DFT-HSE06 gives the zinc beryllium sulfide Zn4BeS5 in I-4 a calculated energy band gap of 3.88 eV.
DD-r²SCANH with spin-orbit coupling gives Ca2H3Br in P-3m1 a calculated energy band gap of 3.45 eV.
HSE06+D3 gives ZnNdSbO in P4/nmm (remark: 4f levels left out) a calculated energy band gap of 0.84 eV.
As measured, Hf3N4 (I-43d) has a band gap of 2.05 eV (soft X-ray absorption and emission spectroscopy). DFT-HSE06 gives cubic hafnium(IV) nitride a calculated energy band gap of 1.95 eV.
DFT-HSE06 gives SrCaCrNbO6 in Pc a calculated energy band gap of 3.90 eV.
evGW0 predicts that In2SiS3 in P-1 has a calculated energy band gap of 2.35 eV.
Measurements on CuSCN (R3m) find a band gap of 3.6 eV (beta, hexagonal (rhombohedral), powder, UV-visible absorption). DFT-HSE06 predicts that beta-copper(I) thiocyanate in R3m has a calculated energy band gap of 3.53 eV.
DFT-r2SCAN gives MgCd2Zn2S5 in I-4m2 a calculated energy band gap of 2.18 eV.
r²SCAN+rVV10 predicts that La4IrGa3 intermetallic in Pmm2 has a calculated energy band gap of 0.00 eV.
DFT-HSE06 gives Ca2PO3N in Pnma a calculated energy band gap of 5.48 eV.
DFT-HSE06 gives Sn16Zn8Cd7WSb32 in P-4 a calculated energy band gap of 0.40 eV.
DFT-HSE06 gives ordered CaSn0.5Ge0.5SiO5 in P-1 a calculated energy band gap of 5.53 eV.
Measurements on ZnTe (sphalerite, F-43m) find a band gap of 2.25 eV (at Γ). DFT-HSE06 gives ZnTe in P6422 a calculated energy band gap of 1.43 eV.
DFT-HSE06 gives ZnTlAsO4 in P2_1 a calculated energy band gap of 4.77 eV.
When LiInO2 (tetragonal, I41/amd) is measured, the band gap is 4.0 eV (powder, UV-vis diffuse reflectance). DFT-HSE06 gives LiInO2 in R-3m a calculated energy band gap of 4.01 eV.
Measurements on HfNCl (R-3m) find a band gap of 3.5 eV (β, indirect, approximate). DFT-HSE06 gives HfNCl in R-3m a calculated energy band gap of 3.20 eV.
DFT-r2SCAN gives Ho2V2O7 in Fd-3m (remark: 4f levels left out) a calculated energy band gap of 0.00 eV.
G0W0 with spin-orbit coupling predicts that ordered Mg0.2Cd0.8Te in P3m1 has a calculated energy band gap of 1.73 eV.
QSGW gives CaC2O2N2 (calcium cyanate) in R3c a calculated energy band gap of 7.35 eV.
GW (G0W0 from r²SCAN) gives the silver mercury indium telluride Ag3Hg2In3Te8 in P-4 (start: r²SCAN) a calculated energy band gap of 0.52 eV.
DFT-r2SCAN gives Pd8Ag intermetallic in I4/mmm a calculated energy band gap of 0.00 eV.
Measurements on In2Ag2GeSe6 (Cc) find an optical gap of 1.59 eV (single crystal, 200 K). DFT-HSE06 predicts that In2Ag2GeSe6 in Cc has a calculated energy band gap of 1.48 eV.
DFT-HSE06 gives the bismuth rhodium bromide Bi7RhBr8 in P2_1/c a calculated energy band gap of 1.30 eV.
DFT-r2SCAN predicts that Zr4NiZn intermetallic in I422 has a calculated energy band gap of 0.00 eV.
DD-r²SCANH with spin-orbit coupling gives Bi4CdO8 in P-1 a calculated energy band gap of 2.30 eV.
DFT-HSE06 gives ordered Bi2Te1.5Se1.5 in Cm a calculated energy band gap of 0.66 eV.
r²SCAN+rVV10 predicts that the strontium fluoride Sr2F5 in R-3m has a calculated energy band gap of 2.02 eV.
Experiment gives SrTiO3 (Pm-3m) a band gap of 3.2 eV (powder, photoelectrochemical photocurrent spectrum). r²SCAN+rVV10 gives cubic strontium titanate in Pm-3m a calculated energy band gap of 2.26 eV.
As measured, MgO (Fm-3m) has a band gap of 7.8 eV. an optimally tuned hybrid predicts that zinc-blende magnesium oxide has a calculated energy band gap of 6.93 eV.
DFT-HSE06 predicts that ordered Sr0.8Ca0.2Cl2 in R-3m has a calculated energy band gap of 6.48 eV.
DFT-HSE06 gives ZrSrGe2O7 in P2_1/c a calculated energy band gap of 5.76 eV.
optB86b-vdW gives SiS (silicon monosulfide) in Pnma a calculated energy band gap of 0.00 eV.